First-principles data

| formula | space group | system | theory | remark | result | experimental value |
|---|---|---|---|---|---|---|
| Pt6Cd2Si | C2/m | - | DFT (PBEsol) | - | bulk elastic modulus 188 GPa | - |
| AuNi2La2 | Cmmm | (001) plane strained biaxially by -0.8% | DFT (PBEsol) | - | electronic DOS in a window of about ±0.2 eV centered on the Fermi energy 0.760 states/eV per atom; ΔE vs. the undeformed cell 0.979 meV per atom; average in-plane stress (tensile positive) -0.968 GPa | - |
| NbMoC2 | P-6m2 | - | HSEsol | - | electronic DOS in a window of about ±0.4 eV centered on the Fermi energy 0.408 states/eV per atom | - |
| MnPt2Ni5 | Cmmm | on the lattice of MnFe2Ni5 | vdW-DF-C09 | - | net spin moment 0.66 μ_B/atom | - |
| InNi2Co2U | Pm | - | hybrid DFT (HSE06) | doubtful: it includes the strain energy of another functional's geometry | energy difference ΔE with respect to the Imm2 ordered configuration -7.711 meV per atom | - |
| WTa2Ge2 | P4/mbm | (001) plane strained biaxially by -3% | LDA (VWN) | - | theoretical Eg 0.00 eV | - |
| Cu2SiS4 | I-42m | - | SOGGA | - | electronic DOS in a window of about ±0.2 eV centered on the Fermi energy 0.713 states/eV per atom | - |
| Au2ScYSi2 | P3m1 | - | DFT-LDA | - | electronic DOS in a window of about ±0.2 eV centered on the Fermi energy 0.474 states/eV per atom | - |
| gallium phosphate | P6_222 | - | MACE-MPA-0 (machine-learned potential) | - | E_form -2.27 eV/atom | GaPO4 (trigonal, P3121): formation enthalpy = -2.441 eV/atom |
| lanthanum oxybromide | P4/nmm | at the lattice parameters of YOBr | rev-vdW-DF2 | - | me* 0.68 m0 | - |
| Au9CuAg2 | C2/m | (100) plane strained biaxially by +1.5% | DFT (r2SCAN) | - | V/N 17.2 Å3/atom | - |
| PdNiSrSi | P-6m2 | - | hybrid DFT (HSE06) | - | theoretical Eg 0.00 eV | - |
| MnCo2Ge | Fm-3m | +3% biaxial strain in the (001) plane | MS-PBEl | - | theoretical Eg 0.00 eV | unstrained MnCo2Ge (L21 Heusler, Fm-3m): band gap = 0 eV (metallic, no gap) |
| Bi2OS2 | P4/nmm | (001) plane strained biaxially by -0.75% | PET-MAD-S 1.6+D3(BJ) (machine-learned potential) | - | ΔE vs. the undeformed cell 1.381 meV per atom; average in-plane stress (tensile positive) -1.373 GPa | - |
| Be2F3I | Cm | +1.5% uniaxial strain along [010], other dimensions held | HSE06+D3 | - | theoretical Eg^dir 6.046 eV; ΔE vs. the undeformed cell 1.172 meV per atom; applied uniaxial stress (σ > 0 for tension) 1.536 GPa | - |
| AlCd2NaTe4 | I-42m | - | DFT (r2SCAN) | - | lowest Γ-point phonon frequency excluding acoustic modes (imaginary reported as negative) 34.86 cm^-1 | - |
| IrRu2Ti3 | I4/mmm | (001) plane strained biaxially by +2.4% | DFT (r2SCAN) | - | cell parameter a 4.456 angstrom; lattice constant c 18.13 angstrom; theoretical density 9.928 g/cc; mean nearest-neighbour distance 2.685 angstrom; shortest bond length from Ti to its first coordination sphere 2.682 angstrom; maximum distance from Ti to its first-shell neighbors 3.151 angstrom | - |
| ordered Zr0.5Ti0.5MnCo | Imm2 | - | DFT (PBEsol) | - | net spin moment 0.29 μ_B/atom | - |
| TiAl3-type InPd3 | - | - | LDA+SOC | - | electronic DOS in a window of about ±0.2 eV centered on the Fermi energy 0.459 states/eV per atom; Fermi-surface average of vF 5.666 10⁵ m/s | - |
| TaSn2InO6 | Fm-3m | - | DFT (PBEsol) | - | me* 0.25 m0 | - |
| BaSrCa4P2Bi2 | I4mm | - | hybrid DFT (HSE06) | - | V/N 36.9 Å3/atom | - |
| Co2Fe5 | C2/m | uniaxial strain ε = +1.5% along [010] | EAM (force field) | - | V/N 11.5 Å3/atom | - |
| scheelite-type SrMoO4 | I41/a | - | hybrid DFT (HSE06) | - | theoretical Eg^dir 5.395 eV; reciprocal of the direction-averaged inverse hole effective mass 2.575 m0 | - |
| Hf3Te2Se | C2/m | - | rev-vdW-DF2 | - | E_form -0.81 eV/atom | - |
| InTe | Fm-3m | - | DFT-LDA | - | bulk elastic modulus 54 GPa | bulk modulus = 69.7 GPa (6-coordinate) |
| Nb5Se4 | I4/m | +1% biaxial strain in the (110) plane | MACE-MPA-0 (machine-learned potential) | - | ΔE vs. the undeformed cell 2.296 meV per atom; average in-plane stress (tensile positive) 1.903 GPa | - |
| Sr2CdPBi | P4/mmm | - | TM | - | V/N 32.6 Å3/atom | - |
| Ca3GeO | Imma | uniaxial strain ε = +2.25% along [010] | DFT (PBEsol) | - | V/N 20.7 Å3/atom | unstrained Ca3GeO (Pm-3m): volume = 21.14 Å³/atom (diffraction) |
| B2 TiNi | Pm-3m | at 8 GPa | DFT (PBEsol) | - | V/N 12.6 Å3/atom | TiNi (P21/m) at ambient pressure: volume = 13.64 Å³/atom (diffraction) |
| Ag2Ba2Te2Se | C2/m | - | DFT (PBEsol) | - | me* 0.46 m0 | - |
| ordered AlSb0.5As0.5 | R-3m | - | PBE0 | - | theoretical Eg^dir 1.851 eV | - |
| SnFe2La | P6_3/mmc | - | hybrid DFT (HSE06) | - | net spin moment 1.18 μ_B/atom | - |